First-principles data

Task: estimate the SevenNet-0 (machine-learned potential) result for Pt3BaSi in No. 129.
Answer: ΔE_f -0.77 eV/atom

Task: estimate the BLYP result for CsIF2 in P63/mmc.
Answer: orientationally averaged effective hole mass (harmonic average) 2.300 m_0, G_H 2.71 GPa, Hill-averaged Young's modulus 7.59 GPa, elastic stiffness constant C11 16.92 GPa and elastic stiffness constant C12 8.98 GPa

Q: What does HSE06+D3 give for C38H52N2O2 in No. 2?
A: The volumetric mass density is 1.179 g/cm³, the average nearest-neighbor distance ⟨d_NN⟩ is 1.126 Å, the unit-cell parameter a is 6.183 Å, the cell parameter along the b axis is 11.39 Å, the c-axis lattice parameter is 11.64 Å and the mean O-site bond distance (CN = 2) is 1.363 Å.

Q: What does DFT-PBEsol give for Mn4SSe2Te in Pmm2 (at 2 GPa)?
A: The net magnetization is 2.30 μB/atom.

Task: estimate the DFT-PBEsol result for AuCaAs in No. 187.
Answer: K_0 68 GPa

Q: What does DFT-PBEsol give for CdBe4Te5 in No. 156?
A: The orientationally averaged effective hole mass (harmonic average) is 0.418 m_0.

Task: estimate the DFT-PBEsol result for Sc5AsTe4 in No. 71.
Answer: electronic DOS in a window of about ±0.2 eV centered on the Fermi energy 0.680 states/eV per atom, G_H 33.57 GPa, Hill-averaged Young's modulus 87.37 GPa, Poisson's ratio (Hill) 0.301, v_L (polycrystal) 4.541 km s⁻¹ and polycrystalline shear wave velocity 2.422 km s⁻¹

Q: What does rSCAN give for CdNa2Br4 in No. 65 (uniaxial strain ε = -2.25% along [001])?
A: The V/N is 28.8 Å^3/atom.

Q: What does DFT-HSE06 give for Ag2BaSiO3Se in No. 35?
A: The volumetric mass density is 5.765 g/cm³, the average nearest-neighbor distance ⟨d_NN⟩ is 2.038 Å, the unit-cell parameter a is 7.953 Å, the cell parameter along the b axis is 9.362 Å, the c-axis lattice parameter is 7.863 Å and the average distance from the O site to its first coordination shell is 1.639 Å.

Task: estimate the DFT-PBEsol result for Pd2AgY3Si2Ge in No. 38 (uniaxial strain ε = +1% along [100]).
Answer: V/N 18.8 Å^3/atom

Task: estimate the r²SCAN+SOC result for NiAs-type PtSb in No. 194.
Answer: V/N 20.9 Å^3/atom
Experiment gives it a volume of 20.10 Å³/atom (diffraction).

Q: What does r²SCAN+SOC give for Ir3CuAl4 in I4/mmm (I4/mmm order with 42% unlike pairs)?
A: The electronic DOS in a window of about ±0.4 eV centered on the Fermi energy is 0.248 states/eV per atom.

Task: estimate the AK13 result for Be2Cd5S6Se in No. 160.
Answer: orientationally averaged effective hole mass (harmonic average) 0.745 m_0

Task: estimate the DFT-PBEsol result for Mg2SiSe4 in No. 164.
Answer: optical extinction coefficient at a wavelength of 193 nm 2.201

Task: estimate the DFT-r2SCAN result for Al6Ga2Fe in No. 189 (up-up-down spin configuration) (remark: doubtful).
Answer: total energy with respect to the ferromagnetically initialised state 0.331 meV per Fe atom

Task: estimate the r²SCAN+rVV10 result for TlBiS in C2/m.
Answer: electronic DOS in a window of about ±0.2 eV centered on the Fermi energy 0.350 states/eV per atom